Calculations on monoclinic Sm2DyErN4 (P2/m) with r2SCAN shifted to the HSE06 gap yield a refractive index in the long-wavelength limit of 3.30, an ε_∞ of 10.9, a real part of the complex refractive index at 589 nm of 2.82, an optical anisotropy Δn in the long-wavelength limit of 0.024, a birefringence value (Δn) at λ = 589 nm of 0.015 and a lowest photon energy with direct absorption coefficient α_dir ≥ 1 μm⁻¹ of 0.96 eV.
Calculations on tetragonal SrAgBiF6 (P42nm) with r2SCAN shifted to the HSE06 gap + SOC yield a refractive index in the long-wavelength limit of 1.59, an ε_∞ of 2.53, a real part of the complex refractive index at 589 nm of 1.62, an optical anisotropy Δn in the long-wavelength limit of 0.038, a birefringence value (Δn) at λ = 589 nm of 0.040 and a V_d of 35.
Calculations on α-AlF3 with r2SCAN shifted to the HSE06 gap yield a refractive index in the long-wavelength limit of 1.37, an ε_∞ of 1.87, a real part of the complex refractive index at 589 nm of 1.37, an optical anisotropy Δn in the long-wavelength limit of 0.001, a birefringence value (Δn) at λ = 589 nm of 0.001 and a V_d of 160. In the lab, AlF3 (R-3c) shows a refractive index of 1.35 (at 500 nm).
With r2SCAN shifted to the HSE06 gap, we obtain for monoclinic Sr4Ta2O9 (P21/c) a refractive index in the long-wavelength limit of 1.95, an ε_∞ of 3.79, a real part of the complex refractive index at 589 nm of 1.98, an optical anisotropy Δn in the long-wavelength limit of 0.033, a birefringence value (Δn) at λ = 589 nm of 0.035 and a V_d of 38.
With r2SCAN+rVV10 shifted to the HSE06 gap, we obtain for orthorhombic C6H4F2O (P212121) a refractive index in the long-wavelength limit of 1.71, an ε_∞ of 2.93, a real part of the complex refractive index at 589 nm of 1.75, an optical anisotropy Δn in the long-wavelength limit of 0.169, a birefringence value (Δn) at λ = 589 nm of 0.188 and a V_d of 25.
With r2SCAN+rVV10 shifted to the HSE06 gap, we obtain for AgI2 (P-1) a refractive index in the long-wavelength limit of 3.00, an ε_∞ of 9.02, a real part of the complex refractive index at 589 nm of 3.00, an optical anisotropy Δn in the long-wavelength limit of 2.132, a birefringence value (Δn) at λ = 589 nm of 2.307 and a lowest photon energy with direct absorption coefficient α_dir ≥ 1 μm⁻¹ of 1.57 eV.
Calculations on Hf2ON2 (P1) with r2SCAN shifted to the HSE06 gap yield a refractive index in the long-wavelength limit of 2.65, an ε_∞ of 7.04, a real part of the complex refractive index at 589 nm of 2.85, an optical anisotropy Δn in the long-wavelength limit of 0.192, a birefringence value (Δn) at λ = 589 nm of 0.362 and a lowest photon energy with direct absorption coefficient α_dir ≥ 1 μm⁻¹ of 2.36 eV.
With r2SCAN+rVV10 shifted to the HSE06 gap, we obtain for hexagonal CsAs4O6Br (P6/mmm) a refractive index in the long-wavelength limit of 1.94, an ε_∞ of 3.76, a real part of the complex refractive index at 589 nm of 1.99, an optical anisotropy Δn in the long-wavelength limit of 0.138, a birefringence value (Δn) at λ = 589 nm of 0.157 and a V_d of 25.
Calculations on Cs3TlCa2Cl9 (P-3m1) with r2SCAN+rVV10 shifted to the HSE06 gap yield a refractive index in the long-wavelength limit of 1.80, an ε_∞ of 3.26, a real part of the complex refractive index at 589 nm of 1.79, an optical anisotropy Δn in the long-wavelength limit of 0.084, a birefringence value (Δn) at λ = 589 nm of 0.035 and a lowest photon energy with direct absorption coefficient α_dir ≥ 1 μm⁻¹ of 1.05 eV.
With r2SCAN shifted to the HSE06 gap, we obtain for tetragonal BaSrBr2F2 (P4mm) a refractive index in the long-wavelength limit of 1.76, an ε_∞ of 3.09, a real part of the complex refractive index at 589 nm of 1.78, an optical anisotropy Δn in the long-wavelength limit of 0.019, a birefringence value (Δn) at λ = 589 nm of 0.021 and a V_d of 44.
Calculations on Tl4CaMn3F12 (Im-3m) with r2SCAN+U shifted to the HSE06 gap yield a refractive index in the long-wavelength limit of 1.75, an ε_∞ of 3.05, a real part of the complex refractive index at 589 nm of 1.77, a V_d of 37, a lowest photon energy with direct absorption coefficient α_dir ≥ 1 μm⁻¹ of 4.75 eV and a calculated excess of the optical onset over the energy gap of 0.70 eV.
With r2SCAN+rVV10 shifted to the HSE06 gap, we obtain for orthorhombic Rb2NaGaAs2 (Ibam) a refractive index in the long-wavelength limit of 2.65, an ε_∞ of 7.00, a real part of the complex refractive index at 589 nm of 3.27, an optical anisotropy Δn in the long-wavelength limit of 0.175, a birefringence value (Δn) at λ = 589 nm of 0.224 and a lowest photon energy with direct absorption coefficient α_dir ≥ 1 μm⁻¹ of 1.77 eV.
Calculations on tetragonal Cs3Hg2F7 (I4/mmm) with r2SCAN shifted to the HSE06 gap yield a refractive index in the long-wavelength limit of 1.63, an ε_∞ of 2.64, a real part of the complex refractive index at 589 nm of 1.65, an optical anisotropy Δn in the long-wavelength limit of 0.003, a birefringence value (Δn) at λ = 589 nm of 0.001 and a V_d of 38.
Calculations on C10H11CdNO8 (P-1) with r2SCAN+rVV10 shifted to the HSE06 gap yield a refractive index in the long-wavelength limit of 1.75, an ε_∞ of 3.05, a real part of the complex refractive index at 589 nm of 1.79, an optical anisotropy Δn in the long-wavelength limit of 0.265, a birefringence value (Δn) at λ = 589 nm of 0.301 and a V_d of 22.
Calculations on Li2Cu3SbO8 (R-3) with r2SCAN shifted to the HSE06 gap yield a refractive index in the long-wavelength limit of 2.42, an ε_∞ of 5.85, a real part of the complex refractive index at 589 nm of 2.83, an optical anisotropy Δn in the long-wavelength limit of 0.112, a birefringence value (Δn) at λ = 589 nm of 0.246 and a lowest photon energy with direct absorption coefficient α_dir ≥ 1 μm⁻¹ of 2.24 eV.
Calculations on Cs2SrPuO4 (P2/m) with r2SCAN shifted to the HSE06 gap yield a refractive index in the long-wavelength limit of 1.91, an ε_∞ of 3.64, a real part of the complex refractive index at 589 nm of 1.95, an optical anisotropy Δn in the long-wavelength limit of 0.111, a birefringence value (Δn) at λ = 589 nm of 0.126 and a V_d of 26.
With r2SCAN shifted to the HSE06 gap, we obtain for rhombohedral CeAlH6 (R-3m) a refractive index in the long-wavelength limit of 2.12, an ε_∞ of 4.49, a real part of the complex refractive index at 589 nm of 2.18, an optical anisotropy Δn in the long-wavelength limit of 0.028, a birefringence value (Δn) at λ = 589 nm of 0.027 and a V_d of 25.
With r2SCAN+rVV10 shifted to the HSE06 gap, we obtain for CsKNpCl6 (P-31c) a refractive index in the long-wavelength limit of 1.66, an ε_∞ of 2.75, a real part of the complex refractive index at 589 nm of 1.68, an optical anisotropy Δn in the long-wavelength limit of 0.015, a birefringence value (Δn) at λ = 589 nm of 0.016 and a V_d of 35.
With r2SCAN+rVV10 shifted to the HSE06 gap, we obtain for BiScCl6 (C2) a refractive index in the long-wavelength limit of 1.94, an ε_∞ of 3.78, a real part of the complex refractive index at 589 nm of 2.00, an optical anisotropy Δn in the long-wavelength limit of 0.084, a birefringence value (Δn) at λ = 589 nm of 0.097 and a V_d of 23.
Calculations on Bi2NiMnO6 (P21/c) with r2SCAN+U shifted to the HSE06 gap yield a refractive index in the long-wavelength limit of 2.69, an ε_∞ of 7.22, a real part of the complex refractive index at 589 nm of 2.93, an optical anisotropy Δn in the long-wavelength limit of 0.046, a birefringence value (Δn) at λ = 589 nm of 0.067 and a lowest photon energy with direct absorption coefficient α_dir ≥ 1 μm⁻¹ of 2.38 eV.
With r2SCAN+rVV10 shifted to the HSE06 gap, we obtain for tetragonal WOBr4 (I4/m) a refractive index in the long-wavelength limit of 2.83, an ε_∞ of 8.01, a real part of the complex refractive index at 589 nm of 4.22, an optical anisotropy Δn in the long-wavelength limit of 0.281, a birefringence value (Δn) at λ = 589 nm of 1.131 and a lowest photon energy with direct absorption coefficient α_dir ≥ 1 μm⁻¹ of 1.72 eV.
With r2SCAN shifted to the HSE06 gap, we obtain for hexagonal Na6CoSe4 (P63mc) a refractive index in the long-wavelength limit of 2.00, an ε_∞ of 4.01, a real part of the complex refractive index at 589 nm of 2.11, an optical anisotropy Δn in the long-wavelength limit of 0.004, a birefringence value (Δn) at λ = 589 nm of 0.001 and a V_d of 9.8.
With r2SCAN+U shifted to the HSE06 gap, we obtain for monoclinic BaV(AsO4)2 (C2/m) a refractive index in the long-wavelength limit of 1.87, an ε_∞ of 3.48, a real part of the complex refractive index at 589 nm of 1.91, an optical anisotropy Δn in the long-wavelength limit of 0.068, a birefringence value (Δn) at λ = 589 nm of 0.082 and a V_d of 24.
Calculations on TlTi2Cl6 (C2/m) with r2SCAN+U+rVV10 shifted to the HSE06 gap yield a refractive index in the long-wavelength limit of 2.20, an ε_∞ of 4.82, a real part of the complex refractive index at 589 nm of 1.76, an optical anisotropy Δn in the long-wavelength limit of 0.796, a birefringence value (Δn) at λ = 589 nm of 0.645 and a lowest photon energy with direct absorption coefficient α_dir ≥ 1 μm⁻¹ of 0.99 eV.
With r2SCAN shifted to the HSE06 gap, we obtain for monoclinic Sr2CdRhO6 (P21/c) a refractive index in the long-wavelength limit of 2.86, an ε_∞ of 8.16, a real part of the complex refractive index at 589 nm of 2.80, an optical anisotropy Δn in the long-wavelength limit of 0.036, a birefringence value (Δn) at λ = 589 nm of 0.398 and a lowest photon energy with direct absorption coefficient α_dir ≥ 1 μm⁻¹ of 1.60 eV.
With r2SCAN shifted to the HSE06 gap, we obtain for tetragonal Cs2TlZn2F7 (I4/mmm) a refractive index in the long-wavelength limit of 1.66, an ε_∞ of 2.76, a real part of the complex refractive index at 589 nm of 1.68, an optical anisotropy Δn in the long-wavelength limit of 0.001, a birefringence value (Δn) at λ = 589 nm of 0.001 and a V_d of 49.
With r2SCAN+rVV10 shifted to the HSE06 gap, we obtain for triclinic C22H24N2O6S (P1) a refractive index in the long-wavelength limit of 1.72, an ε_∞ of 2.96, a real part of the complex refractive index at 589 nm of 1.77, an optical anisotropy Δn in the long-wavelength limit of 0.256, a birefringence value (Δn) at λ = 589 nm of 0.286 and a V_d of 19.
Calculations on rhombohedral Tl2Ti(BO3)2 (R-3m) with r2SCAN+rVV10 shifted to the HSE06 gap yield a refractive index in the long-wavelength limit of 2.15, an ε_∞ of 4.64, a real part of the complex refractive index at 589 nm of 2.23, an optical anisotropy Δn in the long-wavelength limit of 0.121, a birefringence value (Δn) at λ = 589 nm of 0.131 and a V_d of 20.
Calculations on BiScMoO6 (P-31c) with r2SCAN shifted to the HSE06 gap yield a refractive index in the long-wavelength limit of 2.54, an ε_∞ of 6.45, a real part of the complex refractive index at 589 nm of 2.80, an optical anisotropy Δn in the long-wavelength limit of 0.013, a birefringence value (Δn) at λ = 589 nm of 0.005 and a lowest photon energy with direct absorption coefficient α_dir ≥ 1 μm⁻¹ of 2.36 eV.
With r2SCAN+U+rVV10 shifted to the HSE06 gap, we obtain for trigonal FeIrBr6 (P-31c) a refractive index in the long-wavelength limit of 2.42, an ε_∞ of 5.84, a real part of the complex refractive index at 589 nm of 2.81, an optical anisotropy Δn in the long-wavelength limit of 0.146, a birefringence value (Δn) at λ = 589 nm of 0.476 and a lowest photon energy with direct absorption coefficient α_dir ≥ 1 μm⁻¹ of 1.92 eV.
With r2SCAN+rVV10 shifted to the HSE06 gap, we obtain for hexagonal MoSe2 (P-6m2) a refractive index in the long-wavelength limit of 3.53, an ε_∞ of 12.5, a real part of the complex refractive index at 589 nm of 4.27, an optical anisotropy Δn in the long-wavelength limit of 0.774, a birefringence value (Δn) at λ = 589 nm of 1.395 and a lowest photon energy with direct absorption coefficient α_dir ≥ 1 μm⁻¹ of 1.84 eV. In experiments on MoSe2 (2H, P63/mmc), the electronic permittivity is 17.1 (in the basal plane, infrared reflectivity). In experiments on MoSe2 (P63/mmc), the refractive index is 4.22. In experiments on MoSe2 (layered, uniaxial, P63/mmc), the size of the birefringence is 1.44 (at 1550 nm, optically negative, spectroscopic ellipsometry).
Calculations on monoclinic C7H4N4S (P21/c) with r2SCAN+rVV10 shifted to the HSE06 gap yield a refractive index in the long-wavelength limit of 1.92, an ε_∞ of 3.70, a real part of the complex refractive index at 589 nm of 2.01, an optical anisotropy Δn in the long-wavelength limit of 0.584, a birefringence value (Δn) at λ = 589 nm of 0.686 and a V_d of 13.